First-principles data

r2SCAN predicts that Ca2Pd4GaSi3 [P-4m2] has a cell volume per atom of 17.7 Å^3/atom.
r2SCAN gives Mg2CuGa6 [C2/m, No. 12] a cell volume per atom of 17.4 Å^3/atom.
r2SCAN predicts that Pd3SnTe [Pmc21] has a cell volume per atom of 20.2 Å^3/atom.
r2SCAN gives Y3Pt2Zn3 [P-62m, No. 189] a cell volume per atom of 21.0 Å^3/atom.
r2SCAN gives NaPF6·H2O [Pnna, No. 52] a cell volume per atom of 11.2 Å^3/atom. In experiments on it, the volume is 11.48 Å³/atom (100 K, diffraction).
r2SCAN gives Y2Pd2In [P4/mbm, No. 127] a cell volume per atom of 22.0 Å^3/atom.
r2SCAN+rVV10 gives Ni3Se4 [R-3m, No. 166] a cell volume per atom of 17.2 Å^3/atom. In the lab, Ni3Se4 (C2/m) shows a volume of 16.79 Å³/atom (diffraction).
r2SCAN+rVV10 predicts that Er2TeSe2 [Immm, No. 71] has a cell volume per atom of 30.4 Å^3/atom.
r2SCAN gives Pu2Cl3F2 [C2/m, No. 12] a cell volume per atom of 23.4 Å^3/atom.
r2SCAN gives Rb2Cd(CO3)2 [R-3m] a cell volume per atom of 14.3 Å^3/atom.
r2SCAN predicts that Li2CmMo4PoO16 [P-4] has a cell volume per atom of 12.5 Å^3/atom.
r2SCAN gives Ag6InSb [P-6m2] a cell volume per atom of 18.9 Å^3/atom.